With r²SCAN+rVV10, we obtain for Zn2TeS (40-1) (Cm, no. 8) (remark: may be polar) a surface energy of 0.58 J/m².

With HSE, we obtain for BaCdGeTe4 (Ama2, no. 40) a theoretical least direct gap of 1.24 eV and a theoretical band gap with spin-orbit coupling of 0.98 eV.

With r²SCAN+rVV10, we obtain for V_Ag^0 in imiterite Ag2HgS2 (Ag-rich chemical potentials) a formation energy of 1.15 eV.

With r²SCAN+rVV10, we obtain for Cs3NaTe4 (Immm) a net magnetic moment of 0.00 μB per atom.

Calculations on KLa4Se5 (C2/m, no. 12) with r²SCAN yield a net magnetic moment of 0.00 μB per atom.

With r²SCAN+rVV10, we obtain for ZnBeTe2 (I-42d, no. 122) a mean surface energy of the equilibrium shape of 0.502 J/m², a share of the equilibrium shape on its main form of face of 66 %, a flatness of the equilibrium shape of 1, an elongation of the equilibrium shape of 1, a sphericity of the equilibrium shape of 0.90 and a formation energy of a 5 nm particle of -0.387 eV per atom.

With r²SCAN+U, we obtain for Ca5VO6 (C2/m, no. 12) a net magnetic moment of 0.00 μB per atom.

With r²SCAN, we obtain for Sc4PdTe (P2_1/m, no. 11) a density of 5.22 g/cm³, an energy above competing phases of 27 meV/atom, a cohesive energy of 4.51 eV/atom and a states at Fermi level of 0.64 per eV per atom.

With r²SCAN, we obtain for CaHfN2 (R-3m) a volume of 13.0 Å³ per atom.

With r²SCAN+rVV10, we obtain for YScSe2 (R-3m, no. 166) a net magnetic moment of 0.00 μB per atom.

With r²SCAN, we obtain for RuTaO4 (C2/m, no. 12) a formation energy of -2.14 eV per atom.

With r²SCAN, we obtain for LaCu4Ag (Cmmm, no. 65) a volume of 16.6 Å³ per atom.

With GGA-PBEsol, we obtain for Sc2RuSi2 (20-1) (C2/m, no. 12) a work function of 3.33 eV.

Calculations on In4AsP3 (Amm2, no. 38) with r²SCAN yield a volume of 26.4 Å³ per atom.

Calculations on KHg (100) (P-1, no. 2) with the study of adsorption in HSE06+D4 (starting from r²SCAN's structures) yield an adsorption energy of H by HSE06+D4 of 0.24 eV.

Calculations on the (0001) surface of Bi3InS6 (R3m) with r²SCAN yield a surface energy of 0.03 J/m².

With r²SCAN+rVV10, we obtain for Zr8In (Cmcm, no. 63) a bulk modulus of 98 GPa.

With r²SCAN+rVV10, we obtain for Hg19As10Br18 (P-1, no. 2) a shear modulus of 12 GPa and a Young's modulus of 33 GPa.

With rev-vdW-DF2, we obtain for Sb2SiTe4 (R-3m) a volume of 30.4 Å³ per atom.

With HSE, we obtain for ScInS3 (I41/amd) a theoretical least direct gap of 2.44 eV.

Calculations on Ba3Tl2O (Cmcm, no. 63) with r²SCAN+rVV10 yield a largest atomic moment of 0.32 μB, a magnetisation of 0.00 T, a size of the spin polarisation at Fermi level of 0.00 % and a lead of parallel spins over the best other order of -19 meV per magnetic atom.

Measurements on CaBi2Ta2O9 (Cmc21) find a volume of 13.21 Å³/atom (diffraction). Calculations on Aurivillius-phase calcium bismuth tantalate (Cmc2_1, no. 36) with HSE yield a volume of 13.5 Å³ per atom.

With a search for hops corrected in HSE06 (with a learned potential, which alone relaxed some or all structures), we obtain for Zr2SnO6 (C2/m, no. 12) (ion: O, by: vacancy, directions: 3) (remark: here with no correction for the supercell's size) a migration barrier for O by vacancies in all three directions, by HSE06 of 1.43 eV.

Calculations on SrMg11Cu (C2/m, no. 12) with r²SCAN yield a bulk modulus of 39 GPa.

With r²SCAN, we obtain for an isolated Cu solute atom in Zr2Co3Ga (P6_3/mmc, no. 194) a heat of solution of Cu of 0.09 eV, a heat of solution of Cu at saturation of 0.23 eV, a change of volume by one atom of Cu of -3.0 Å³ and an excess of the heat at saturation over that from the element of 0.14 eV.

With r²SCAN, we obtain for an isolated V solute atom in Ti3SiN (Cmcm, no. 63) a heat of solution of V of -0.22 eV, a heat of solution of V at saturation of 0.34 eV and a change of volume by one atom of V of -3.3 Å³.

With r²SCAN+rVV10, we obtain for TlSb15Br48 (10-1) (Cm, no. 8) a surface energy of 0.16 J/m².

With r²SCAN, we obtain for Ca2PtSi (P2_1/m, no. 11) a bulk modulus of 55 GPa.

With r²SCAN, we obtain for Hf4CuSi4 (C2/m, no. 12) (remark: −2.95 eV on another face) an adsorption energy of O by r2SCAN of -1.944 eV.

With r²SCANh, we obtain for Ca8Zn7BeO16 (Cm) a net magnetic moment of 0.00 μB per atom.

Calculations on SrCa5O6 (131) (C2/m, no. 12) with r²SCAN yield an ionization potential of 4.10 eV.

With r²SCAN+U, we obtain for K2LiFeO3 (Cmme) a largest atomic moment of 3.65 μB, a magnetisation of 0.00 T and a lead of parallel spins over the best other order of -184 meV per magnetic atom.